Computed values

1. Sr2HfTiO6 [I4/m], (100) surface, 8.4 Å film: PBE+U CBM depth below vacuum 2.62 eV
2. Al3 As4 Ga1 [R3m, rhombohedral]: MACE-MPA-0 (machine-learned potential) formation energy from the elements -0.45 eV/atom
3. Ge1 Si1 W1, (110)-oriented film, thickness of about 14 Å, with substitution of the outermost Ge by Ti: r2SCAN meta-GGA total magnetic moment per atom 0.17 μ_B/atom
4. rhombohedral graphite (C) [R-3m]: DFT-LDA computed E_LUMO − E_HOMO 0.020 eV
5. Ag1 Cu4 Zr1 [F-43m, cubic], neutral copper-on-zirconium antisite defect, 24-atom host supercell: AM05 D(E) averaged from about 0.4 eV below to about 0.4 eV above E_F 0.475 states/eV per atom
6. Cd2 Se3 Te1 Zn2 [P3m1, trigonal], neutral cadmium vacancy (next to 4 Se), 32-atom host supercell: GGA-PBE net μ_spin per cell 0.002 Bohr magnetons, highest spin magnetic moment among all atomic sites 0.000 Bohr magnetons
7. Ge2 Si1 [C2/m, monoclinic], (100)-oriented surface, 6.0 Å film with H-terminated surfaces: GGA-PBE CBM depth below vacuum 3.14 eV
8. CoNiAl2 [Pmm2]: PET-OMat-S (machine-learned potential) formation energy from the elements -0.36 eV/atom
9. alpha-diplatinum silicide, palladium at the platinum position, site fraction 1/16: GGA-PBEsol unit-cell edge length a 3.927 angstrom, c 5.927 angstrom, average bond length at the dopant site (10 nearest neighbors) 2.686 angstrom, ΔV/V (per-atom volumes) -0.091 %
10. Sn3S2Se4 [Cm], sheet, 2 layers: DFT-LDA (remark: doubtful) CBM depth below vacuum 5.29 eV
11. Mo1 Nb3 W2 [P3m1, trigonal], (11-20)-oriented surface, 9.1 Å slab: GGA-PBE D(E) averaged from about 0.2 eV below to about 0.2 eV above E_F 0.886 states/eV per atom
12. Ga2 Se1 Te1 [P63mc, hexagonal], free-standing 2D crystal, 1L: r2SCAN+D3(BJ) computed smallest direct gap 1.698 eV [lab value: GaTe0.5Se0.5 (alloy, monoclinic, C2/m): band gap 1.8 eV (nanostructure, photoluminescence)]